{"formula": "CuLi4AsF3", "sg": "P6/mmm, No. 191", "case": "under uniaxial strain of +2.25% in the [0001] direction", "xc": "GGA-PBEsol", "lattice parameter c [Å]": 5.028}
{"formula": "PtPdTe2", "sg": "Pmmm, No. 47", "case": "under uniaxial strain of -1.5% in the [001] direction", "xc": "GGA-PBEsol", "remark": "doubtful", "lattice parameter c [Å]": 6.670}
{"formula": "rhombohedral Sb", "sg": "R-3m, No. 166", "case": "under uniaxial strain of -2.4% in the [0001] direction", "xc": "GGA-PBE", "remark": "doubtful", "lattice parameter c [Å]": 11.18, "expt.": "unstrained Sb (R-3m): a = 4.31, c = 11.279 Å (powder, 298 K)"}
{"formula": "ZnSc2GeO6", "sg": "P-6m2, No. 187", "xc": "GGA-PBEsol", "remark": "doubtful", "lattice parameter c [Å]": 11.52, "mean bond length between the Ge site and its 2 nearest neighbours [Å]": 1.787}
{"formula": "CdSnSe2", "sg": "R-3m, No. 166", "xc": "GGA-PBEsol", "remark": "doubtful", "lattice parameter c [Å]": 19.76}
{"formula": "Na2S", "sg": "P6_3/mmc, No. 194", "xc": "GGA-PBE", "remark": "doubtful", "lattice parameter c [Å]": 6.643}
{"formula": "MnTe", "sg": "P6_3/mmc, No. 194", "xc": "GGA-PBEsol", "remark": "doubtful", "lattice parameter c [Å]": 6.190, "expt.": "a = 4.13, c = 6.71 Å (NiAs type (B8))"}
{"formula": "ZnGaInO4", "sg": "R3m, No. 160", "case": "under uniaxial strain of -0.5% in the [11-20] direction", "xc": "GGA-PBE", "lattice parameter c [Å]": 26.19, "density [g/cc]": 6.124, "average nearest-neighbor distance [Å]": 2.011, "minimum first-shell distance around In [Å]": 2.215, "maximum first-shell bond length around indium [Å]": 2.225, "avg. transverse strain ε_T [%]": 0.170, "expt.": "ZnGaInO4 (amorphous): density = 5.9 g/cm³ (film, X-ray reflectivity)"}
{"formula": "ordered Mg0.2Zn0.8O", "sg": "I-4m2, No. 119", "case": "-4.5% (100) biaxial strain", "xc": "GGA-PBE", "lattice parameter c [Å]": 21.95, "density [g/cc]": 5.167, "average nearest-neighbor distance [Å]": 1.971, "minimum first-shell distance around Zn [Å]": 1.978, "maximum first-shell bond length around zinc [Å]": 1.985, "ε_⊥ (normal to the (100) plane) [%]": 4.404}
{"formula": "CdS", "sg": "P63mc", "case": "-0.5% biaxial strain in the (10-10) plane", "xc": "GGA-PBE", "lattice parameter c [Å]": 13.62, "density [g/cc]": 4.618, "average nearest-neighbor distance [Å]": 2.564, "minimum first-shell distance around Cd [Å]": 2.563, "maximum first-shell bond length around cadmium [Å]": 2.567, "ε_⊥ (normal to the (10-10) plane) [%]": 0.527, "expt.": "unstrained CdS (wurtzite, P63mc): density = 4.83 g/cm³"}
{"formula": "TiMg2GeO6", "sg": "R3, No. 146", "case": "-0.8% (10-10) biaxial strain", "xc": "GGA-PBE", "lattice parameter c [Å]": 13.81, "density [g/cc]": 4.318, "average nearest-neighbor distance [Å]": 1.911, "minimum first-shell distance around Mg [Å]": 2.037, "maximum first-shell bond length around magnesium [Å]": 2.199, "ε_⊥ (normal to the (10-10) plane) [%]": 0.576}
{"formula": "CsSnClIBr", "sg": "P4/mmm", "case": "+2.4% uniaxial strain along [100]", "xc": "r2SCAN meta-GGA", "lattice parameter c [Å]": 22.06, "density [g/cc]": 3.918, "average nearest-neighbor distance [Å]": 3.134, "minimum first-shell distance around Sn [Å]": 2.711, "maximum first-shell bond length around tin [Å]": 3.121, "avg. transverse strain ε_T [%]": -0.278}
{"formula": "Sr3HfTiO7", "sg": "I4mm", "case": "-1.2% uniaxial strain along [100]", "xc": "GGA-PBEsol", "lattice parameter c [Å]": 20.51, "density [g/cc]": 6.129, "average nearest-neighbor distance [Å]": 2.119, "minimum first-shell distance around Ti [Å]": 1.924, "maximum first-shell bond length around titanium [Å]": 2.007, "avg. transverse strain ε_T [%]": 0.242}
{"formula": "Hf5C2N3", "sg": "R-3m, No. 166", "xc": "GGA-PBE", "remark": "doubtful", "lattice parameter c [Å]": 39.69}
{"formula": "Cs2SnGeBr6", "sg": "P4/m", "case": "+1.6% biaxial strain in the (100) plane", "xc": "GGA-PBEsol", "lattice parameter c [Å]": 5.728, "density [g/cc]": 4.328, "average nearest-neighbor distance [Å]": 2.989, "minimum first-shell distance around Br [Å]": 2.738, "maximum first-shell bond length around bromine [Å]": 2.896, "ε_⊥ (normal to the (100) plane) [%]": -1.464}
{"formula": "ordered Cd0.2Zn0.8S", "sg": "R3m, No. 160", "case": "-2.4% (10-10) biaxial strain", "xc": "GGA-PBEsol", "lattice parameter c [Å]": 46.44, "density [g/cc]": 4.492, "average nearest-neighbor distance [Å]": 2.311, "minimum first-shell distance around Zn [Å]": 2.286, "maximum first-shell bond length around zinc [Å]": 2.340, "ε_⊥ (normal to the (10-10) plane) [%]": 2.278}